First-principles data

In experiments on unstrained CsCl (Pm-3m), the band gap is 8.3 eV. GW (G0W0@PBE) predicts that rock salt CsCl (under uniaxial strain of +0.5% in the [111] direction) has a computed E_g (direct) of 7.647 eV.

Measurements on unstrained InGaO3 (β-Ga2O3 type, C2/m) find a band gap of 3.3 eV (approximate). DFT-PBE gives rhombohedral indium gallium oxide InGaO3 (R3c, #161) (using the BiGaO3 cell parameters) a computed E_g (direct) of 0.691 eV.

PBE0@PBE gives monoclinic ordered Mg0.5Cd0.5S5 (C2/m, #12) a computed E_g (direct) of 2.429 eV.

In experiments on unstrained BiSI (Pnma), the smallest direct gap is 1.63 eV (room-temperature photoluminescence peak). PBE0@PBE predicts that demicheleite-(I) (BiSI) (under uniaxial strain of +3% in the [010] direction) has a computed E_g (direct) of 3.122 eV.

PBE+D4 predicts that monoclinic AgAsO3 (C2/c, #15) (sheared by +5.4% between the [100] and [010] axes) has a computed E_g (direct) of 0.947 eV.

GW (G0W0@PBE) predicts that tetragonal lanthanum tantalum oxide LaTaO4 (P-4m2, #115) has a computed E_g (direct) of 4.007 eV.

Measurements on Ag2O (Pn-3m) at ambient pressure find a band gap of 1.46 eV. HSEsol predicts that cuprite-type Ag2O (P = 2 GPa) has a computed E_g (direct) of 1.169 eV.

HSE06@PBE gives monoclinic ordered Ge0.5Si0.5O2 (C2, #5) (under uniaxial strain of +1.5% in the [001] direction) a computed E_g (direct) of 6.336 eV.

PBE0@PBE predicts that PbCl2-type BaI2 (+3% equibiaxial strain in (001)) has a computed E_g (direct) of 5.259 eV.

HSE06@PBE predicts that orthorhombic barium strontium zirconium oxide BaSrZr2O6 (Cmmm, #65) has a computed E_g (direct) of 5.272 eV.

As measured, InAs (wurtzite, P63mc) has a band gap of 0.44 eV (nanostructure, 300 K, polarized photocurrent spectroscopy). DFT-HSE06 gives WZ InAs (P = 3 GPa) a computed E_g (direct) of 0.494 eV.

PBE0 predicts that trigonal Al4TeSeS2 (P3m1, #156) has a computed E_g (direct) of 2.718 eV.

optB88-vdW gives trigonal ordered SbTe0.5Se0.5 (P3m1, #156) (remark: doubtful: the gap is so narrow that the bands may be crossed or inverted) a computed E_g (direct) of 0.163 eV.

DFT (LDA) gives monoclinic Pb6S3SeTe2 (C2/m, #12) (-1% equibiaxial strain in (100)) (remark: doubtful: the gap is so narrow that the bands may be crossed or inverted) a computed E_g (direct) of 0.117 eV.

In experiments on GeS (Pnma), the smallest direct gap is 1.7 eV (single crystal, 20 K, photoreflectance). HSE06@PBE predicts that GeS (P63mc) has a computed E_g (direct) of 1.943 eV.

AM05 predicts that tetragonal YSi2NbO8 (I-4, #82) (-3.6% equibiaxial strain in (001)) has a computed E_g (direct) of 3.044 eV.